DFT results

| Formula | Space group | Case | Functional | Remark | Result | measured |
|---|---|---|---|---|---|---|
| TiGe$_{4}$O$_{10}$ | P-1 | - | r2SCAN | - | volume per atom 9.5 Å³/atom | - |
| W | Im-3m | - | r2SCAN | - | volume per atom 16.0 Å³/atom | volume = 15.85 Å³/atom (298 K, diffraction) |
| Ag$_{2}$BeSnSe$_{4}$ | I-4 | temperature: 300, grain: 20 | r2SCAN+rVV10 | - | r2SCAN Boltzmann-transport lattice thermal conductivity κ$_{l}$ along the best-conducting direction at room temperature 0.72 W m-1 K-1; isotropic average of the lattice thermal conductivity tensor at room temperature without isotopic disorder (phonon Boltzmann equation, r2SCAN meta-GGA) 0.68 W m-1 K-1; proportion of heat-carrying phonon scattering due to four-phonon interactions in an r2SCAN BTE calculation at room temperature 39.0 %; cutoff MFP giving half of the total lattice thermal conductivity at room temperature by the BTE with the r2SCAN meta-GGA 6.1 nm; a-axis lattice thermal conductivity at room temperature (r2SCAN, phonon BTE) 0.72 W m-1 K-1; κ$_{L}$ along b at room temperature (r2SCAN, phonon BTE) 0.72 W m-1 K-1 | - |
| DyMoB4 | Pbam | - | r2SCAN | - | elastic shear modulus 202 GPa; elastic modulus 466 GPa | - |
| ZnAlF5·2H2O | Imma | - | r2SCAN+D4 | - | elastic shear modulus 39 GPa; elastic modulus 99 GPa | - |
| ordered Mg$_{0.75}$Hg$_{0.25}$S | P-43m | - | Boltzmann equation in r2SCAN+rVV10 | - | Wigner coherence term as a fraction of the total lattice thermal conductivity at room temperature (r2SCAN, Boltzmann transport) 4.02 %; lattice thermal conductivity anisotropy ratio κ$_{max}$/κ$_{min}$ at room temperature (BTE, r2SCAN) 1.00; lattice thermal conductivity along the least conductive direction at room temperature (BTE, r2SCAN) 5.15 W m-1 K-1; average phonon broadening relative to mode frequency at room temperature from the BTE with the r2SCAN functional 1.68 %; lattice thermal conductivity (κ$_{xx}$ + κ$_{yy}$ + κ$_{zz}$)/3 at room temperature (r2SCAN, BTE) 5.15 W m-1 K-1 | - |
| WS$_{2}$ | P6$_{3}$/mmc | - | DD-RSH-CAM with spin-orbit coupling | - | theoretical band gap 1.25 eV | band gap = 1.4 eV (bulk, indirect) |
| Mo$_{3}$Se$_{4}$ | R-3 | - | r2SCAN | - | spectral bandwidth of optical hyperbolicity 0.00 eV; metric chroma (C*) 4; CIE L* 68.5; CIE a* 3; b* color value (+ yellow, − blue) 2; plasma energy (minimum over polarisation directions) 0.67 eV | - |
| LuBeGe | P-6m2 | - | PBEsol | - | ρ(300 K) for 8 nm × 8 nm wire 26.8 μΩ-cm | - |
| pyrochlore Lu$_{2}$Ti$_{2}$O$_{7}$ | Fd-3m | - | HSE06 | - | theoretical E$_{g}$ (direct) 4.36 eV | - |
| Sc$_{4}$Cr$_{2}$O$_{9}$ | P-3c1 | temperature: 300 | Boltzmann equation in r2SCAN | without scattering by spins | lattice thermal conductivity (κ$_{xx}$ + κ$_{yy}$ + κ$_{zz}$)/3 at room temperature (r2SCAN, BTE) 13.64 W m-1 K-1; minimum over directions of the r2SCAN lattice thermal conductivity (LTC) at room temperature 13.46 W m-1 K-1; lattice thermal conductivity anisotropy κ$_{max}$/κ$_{min}$ at room temperature (r2SCAN) 1.04 | - |
| NaMnO2 | Pmmn | - | r2SCAN+U | - | total magnetic moment per atom 0.00 μ_B/atom | - |
| CdIn$_{3}$Sb$_{3}$Te | R3m | - | r2SCAN+rVV10 | - | bulk modulus K 44 GPa | - |
| Cu$_{2}$ZnSiTe$_{2}$Se$_{2}$ | Fmm2 | - | HSE06 | - | theoretical band gap 0.92 eV | - |
| CaBe$_{2}$Te$_{3}$ | Cc | - | HSE06 | - | theoretical band gap 2.59 eV | - |
| MgInAlS$_{4}$ | P4$_{1}$22 | - | r2SCAN+rVV10 | - | elastic shear modulus 40 GPa; elastic modulus 103 GPa | - |
| Li$_{2}$GeS$_{3}$ | Cc | - | r2SCAN+rVV10 | - | elastic shear modulus 17 GPa; elastic modulus 45 GPa | - |
| NaAlO2 | Pna21 | - | HSE06 | - | κ$_{ph}$(300 K) along a from HSE06 Boltzmann transport calculations 7.51 W m-1 K-1; lattice contribution to the thermal conductivity along b at room temperature (Boltzmann transport, HSE06 hybrid functional) 10.13 W m-1 K-1; κ$_{L}$ along c at room temperature (HSE06, phonon BTE) 8.56 W m-1 K-1; HSE06 BTE mean free path Λ$_{50}$ at 50% thermal conductivity accumulation at room temperature 54.4 nm; κ$_{L}$,avg (300 K, isotopically pure, BTE, HSE06) 8.75 W m-1 K-1; fraction of the scattering of heat-carrying phonons arising from four-phonon (4ph) processes in an HSE06 Boltzmann transport calculation at room temperature 7.6 % | - |
| RbH2I3O9 | P1 | - | HSE06+D3 | - | theoretical E$_{g}$ (direct) 4.89 eV; ρ$_{calc}$ 4.67 g/cc; energy relative to the most stable decomposition products -11 meV per atom | - |
| Ca$_{2}$OS | Pmmn | - | HSE06 | - | total magnetic moment per atom 0.00 μ_B/atom | - |
| SrSeO$_{4}$ | Pbcn | (001)-oriented surface | r2SCAN | - | ionisation energy 7.57 eV | - |
| ordered Mg$_{0.25}$Zn$_{0.75}$O | Pmn2$_{1}$ | - | DD-r2SCANH with spin-orbit coupling | - | theoretical band gap 4.40 eV | Mg0.25Zn0.75O (alloy, P63mc): band gap = 3.83 eV (film, optical absorption) |
| Zr$_{3}$ON | R-3 | - | r2SCAN with the coupling to phonons | - | γ (r2SCAN, with SOC correction if any) 9.98 mJ/(mol K²) | - |
| BaSrDy4O8 | Pmc21 | - | PBE0, of the electrons alone, at long wavelengths | - | optical birefringence 0.038; refractive index 1.942 | - |
| Cd$_{5}$OS$_{4}$ | I-4 | - | r2SCAN+rVV10 | - | lowest zone-center optical phonon frequency 52 cm⁻¹; highest phonon frequency at Γ with the non-analytical term correction 432 cm⁻¹; mean infrared-active phonon frequency 248 cm⁻¹ | - |
| Sr$_{2}$NCl | R-3m | - | BSE on r2SCAN | - | N K-edge linear dichroism 1.72 Mb; redshift of the first nitrogen K-edge peak from the conduction band onset by the Bethe-Salpeter equation -1.1 eV | - |
| Hf$_{7}$SiO$_{16}$ | P1 | - | PBE0, of the electrons alone, at long wavelengths | - | optical birefringence 0.062; refractive index 2.037 | - |
| Ca3Fe2Re2O12 | P1 | - | r2SCAN | - | formation energy from the elements -2.28 eV per atom | - |
| Mg$_{2}$ZnO$_{3}$ | Immm | - | r2SCAN+rVV10 | - | bulk modulus K 178 GPa | - |
| InGeSe | R-3m | - | vdW-DF3-opt2 | - | formation energy from the elements -0.31 eV per atom | - |
| AcB6 | Pm-3m | - | r2SCAN | - | theoretical band gap 0.00 eV | - |
| Ca4PdO6 | R-3c | (11-20) surface | r2SCAN | - | specific surface energy 1.00 J/m^2 | - |